First-principles data

## calcium gallate (space group Fd-3m, #227)
r2SCAN meta-GGA results
maximum zone-centre phonon frequency ω_max of the modelled cell: 709.2 cm^-1

## CaYSbS (space group R3m, #160)
GGA-PBEsol results
heat of formation: -1.60 eV per atom

## LuScCu2O4 (space group P-3m1, #164)
r2SCAN+D3(BJ) results
lowest optical phonon frequency at Γ (imaginary shown as negative): 37.64 cm^-1
direction-averaged optical dielectric constant: 5.194
direction-averaged n(0): 2.279
birefringence Δn (ne − no): -0.187

## Ba3Sr5Si16 (space group Pm)
r2SCAN meta-GGA results
remark: doubtful
low-frequency dielectric constant: 18.6

## Cd3HgZn3Te7 (space group R3m, #160)
PET-MAD-S 1.6 (machine-learned potential) results
isotropic shear modulus μ (Hill approximation): 16.79 GPa
Young's modulus E in the Hill approximation: 44.38 GPa
elastic stiffness coefficient c11: 66.34 GPa
elastic stiffness coefficient c12: 28.75 GPa
elastic stiffness coefficient c13: 26.29 GPa
elastic stiffness coefficient c33: 77.84 GPa

## TiNbCN (space group P21/m, #11)
PET-OMat-S (machine-learned potential) results
lowest optical phonon frequency at Γ (imaginary shown as negative): 145.0 cm^-1

## ScCo3Al2 (space group P4/mmm, #123)
r2SCAN meta-GGA results
average volume per atom: 12.4 Å^3/atom

## Ba2IrZnN (space group P4/mmm), -1% uniaxial strain along [110]
MACE-MPA-0 (machine-learned potential) results
average volume per atom: 26.7 Å^3/atom

## ZrNbAl4 (space group F-43m, #216), +0.5% biaxial strain in the (001) plane
GGA-PBEsol results
calculated energy gap: 0.00 eV

## zinc(II) selenide, -2% biaxial strain in the (110) plane
DFT-LDA results
average volume per atom: 20.9 Å^3/atom
experiment: unstrained ZnSe (F-43m): volume = 22.76 Å³/atom (diffraction)

## SrCo2O3 (space group Cmmm)
HSE06 hybrid DFT results
remark: doubtful: the cell isn't fully relaxed
heat of formation: -1.75 eV per atom

## silicon (space group Ia-3, #206)
HSE06 hybrid DFT results
average volume per atom: 18.1 Å^3/atom
experiment: volume = 18.26 Å³/atom (diffraction)

## Pb3SnTe4 (space group C2/m, #12)
GAM results
elastic-constant Debye temperature TD: 169.1 K

## Cd3HgSSeTe2 (space group Cm, #8)
PET-OMAD-S (machine-learned potential) results
bulk elastic modulus: 46 GPa

## MgCd3Rh4Ge2 (space group Cm)
GGA-PBEsol results
DOS within ~0.4 eV of EF: 0.424 states/eV per atom
isotropic shear modulus μ (Hill approximation): 44.66 GPa
Young's modulus E in the Hill approximation: 119.6 GPa
maximum zone-centre phonon frequency ω_max of the modelled cell: 325.1 cm^-1
Mg2Rh2Ge–Cd2Rh2Ge mixing energy (Immm endmembers as reference): -3.032 meV per atom
Poisson's ratio νH in the Hill approximation: 0.339

## In2AlAs3 (space group P-3m1, #164)
PET-MAD-S 1.6 (machine-learned potential) results
heat of formation: -0.18 eV per atom

## ZrCuSn (space group P63mc)
PET-OMAD-S (machine-learned potential) results
average volume per atom: 18.3 Å^3/atom

## MgPtRhIn (space group F-43m)
DFT-LDA results
DOS within ~0.2 eV of EF: 0.526 states/eV per atom
average band velocity magnitude at EF: 4.756 10⁵ m/s

## Ga2Al2N3P (space group P3m1), at 5 GPa
r2SCAN meta-GGA results
average volume per atom: 12.5 Å^3/atom

## CuAgHgSiSeTe3 (space group P1)
PET-OMAD-S (machine-learned potential) results
heat of formation: -0.10 eV per atom

## TiNiCuAl (space group F-43m, #216), at 12 GPa
PET-OMAD-S (machine-learned potential) results
average volume per atom: 11.9 Å^3/atom

## BaSnHgO2Cl2 (space group Cm), on the lattice of SnPbHgO2Cl2
GGA-PBEsol results
remark: without LO-TO splitting
highest Γ-point phonon frequency: 559 cm^-1

## W2IrNi (space group Pmm2, #25)
DFT-LDA results
DOS within ~0.2 eV of EF: 0.654 states/eV per atom
average band velocity magnitude at EF: 4.304 10⁵ m/s

## Pd6CuAu2Zn3 (space group Cmmm), at 10 GPa
GGA-PBEsol results
calculated energy gap: 0.00 eV